First-principles data

compound & space group & case & theory & remark & result & observed \\
\hline
InGa4AlSb6 & Cm & - & MS0 & doubtful: it includes the strain energy of another functional's geometry & ΔE_f -0.14 eV per atom & - \\
beryllium zinc sulfide (BeZnS2) & No. 31 & - & HSE & - & calculated min. direct gap 3.896 eV & - \\
calcium zinc oxide (CaZnO2) & No. 62 & - & GGA-PBEsol & - & B_0 113 GPa & - \\
Mg-Hf-Ir compound MgHf2Ir3 & No. 123 & - & r²SCAN & - & D(E) averaged from about 0.2 eV below to about 0.2 eV above E_F 0.382 states/eV per atom & - \\
ordered YSc1.5In0.5N3 & No. 5 & As_N (site 1 of 3), 1 out of 18 & r²SCAN+D3(BJ) & - & substitution energy E_sub 3.83 eV & - \\
BeSnPAs & No. 9 & Al_Be, 1 out of 8 & OFR2 & doubtful: it includes the strain energy of another functional's geometry & substitution energy E_sub 0.46 eV & - \\
HgSbAs & P3m1 & Si substituting for Sb, 1 in 9 & GGA-PBEsol & - & a 3.940 angstrom; c-axis length 5.461 angstrom; mean distance between the dopant and its 6 nearest neighbours 2.703 angstrom; relative variation of the volume per atom -2.001 % & - \\
Co2B & I4/mcm & - & HISS & - & D(E) averaged from about 0.4 eV below to about 0.4 eV above E_F 0.204 states/eV per atom; spin polarisation of the electronic states near the Fermi level -27.54 %; maximum local spin moment 1.658 μB & ordered moment 0.764 μB (for Co, saturation magnetization) \\